(110) pyrite-type ZnSe2 surface (No. 205), 6.7-Å-thick slab
functional: HSE06@PBE
calculated smallest direct gap: 1.577 eV

(010) AlGaInAs3 surface (No. 44), 4.1-Å-thick slab
functional: HSE06@PBE
electron affinity: 3.53 eV

PdPtGeSi (No. 11), Pt-site Cu, dopant: Cu, 12.5%
functional: PBE
density of states within about 0.4 eV of the Fermi level: 0.299 states/eV per atom

MoN (No. 194), neutral interstitial C, 32-atom simulation cell
functional: PBEsol
largest shift of a host atom: 0.835 Å

Al5P4As (I-4)
functional: LDA
calculated smallest direct gap: 1.875 eV

RbCsH2 (No. 166)
functional: PBEsol
lattice constant a: 4.284 Å
lattice constant c: 21.16 Å

Al5AgTa2 (No. 123)
functional: r2SCAN
density of states within about 0.4 eV of the Fermi level: 0.498 states/eV per atom

Mo4TaSc (No. 216)
functional: WC
density of states within about 0.4 eV of the Fermi level: 0.575 states/eV per atom

CeTe (No. 225)
functional: PBE
density of states within about 0.2 eV of the Fermi level: 3.856 states/eV per atom
spin polarisation near the Fermi level: 76.43 %
largest spin moment on one atom: 0.866 μB
observed: ordered moment 0.3 μB (for Ce)

zinc-blende TiC (F-43m), B substituting for C, 1 in 16
functional: HSE03
calculated widest gap near the Fermi level: 0.400 eV
calculated gap between filled and empty levels: 0.000 eV

Hg2MgTe3 (No. 119)
functional: PBEsol
volume: 34.2 Å³/atom

(010) Au2LiKS2 surface (No. 38), 14.7-Å-thick slab
functional: PBE
remark: doubtful: the cells may differ in a second way, such as a distortion that only some of them made, so their differences needn't come from the stated change
surface energy: -0.03 J/m2

ScGa3O6 (P-3m1), neutral Ga interstitial, 30-atom cell
functional: PBE
largest shift of a host atom: 1.090 Å

(010) Al3PAsSb surface (No. 44), 6.2-Å-thick slab
functional: PBE
mean distance to the nearest neighbour: 2.463 Å
distance between the film's outermost nuclei: 4.921 Å
shortest distance between two atoms: 2.374 Å

Al2B2N2SbAs (No. 25)
functional: PET-MAD-S 1.6+D3(BJ) (machine-learned potential)
energy of mixing from AlBNAs and AlBNSb in the P-6m2 structure: -2.354 meV/atom

GeH (No. 164), two-dimensional structure, 2 layers thick
functional: r2SCAN+rVV10
mean electron effective mass: 0.06 m_e

InScO3 (No. 33)
functional: SCAN
energy of mixing from In2O3 and Sc2O3 in the Pbcn structure: 15.26 meV/atom

Ba4SeS7 (No. 1)
functional: MACE-MPA-0+D3(BJ) (machine-learned potential)
transverse speed of sound in a polycrystal: 1.650 km/s
elastic Debye temperature: 178.5 K

AlAu, thin (001)-oriented layer, thickness ~12 Å, Cd replacing the outermost Al atoms
functional: PBEsol
work function: 3.96 eV

WHfO5 (No. 51), W-site Ta, 1/4 substitution
functional: PBE
lattice constant a: 7.490 Å
lattice constant b: 3.871 Å
lattice constant c: 6.334 Å
mean distance from the doped site to its 6 nearest neighbours: 1.985 Å
change in volume per atom: 1.457 %

Bi-I
functional: PBE
volume: 36.7 Å³/atom
observed: volume 35.07 Å³/atom (78 K, diffraction)

Ti2ZrPb3O9 (No. 6)
functional: LDA
volume: 12.7 Å³/atom

ZnCo3F8 (No. 10)
functional: PBE+U
largest spin moment on one atom: 2.828 μB

(0001) α-Ga2O3 surface (No. 167), 9.1-Å-thick slab
functional: LDA
ionization energy: 7.21 eV